F6KSb (#148) | r²SCAN+rVV10 | static k value 5.1
KClF (I4/mmm) | hybrid DFT (HSE06) | static k value 7.2
CsBF4 (P4/n) | DFT (r2SCAN) | static k value 5.0
BiGaO3 (#7) | DFT (r2SCAN) | static k value 32.9
Li2Pb2Te3 (R-3m) | r²SCAN+rVV10 | static k value 51.4
ErO6Sc3 (#54) | DFT (PBEsol) | static k value 16.3
BH4Li (#19) | DFT (r2SCAN) | static k value 6.2
Rb2UZrO6 (P4mm) | DFT (r2SCAN) | static k value 25.2
Cl8Li5Sc (#65) | DFT (r2SCAN) | static k value 10.0
C2Na2Pd (#164) | DFT (r2SCAN) | static k value 10.6
GeLi2O5Ti (#31) | DFT (r2SCAN) | static k value 12.9 [measured: GeLi2O5Ti (P4/nmm): static permittivity = 9.43 (powder, microwave resonance with a network analyser)]
GaGeNaO4 (#82) | DFT (r2SCAN) | static k value 6.2
ordered PtSe0.5S0.5 (#115) | DFT (r2SCAN) | static k value 14.9
ClO4V (#9) | r²SCAN+rVV10 | static k value 9.3
O13Rb2Ti6 (#12) | hybrid DFT (HSE06) | static k value 37.8
dolomite-type B2MgO6Sn | DFT (r2SCAN) | static k value 8.1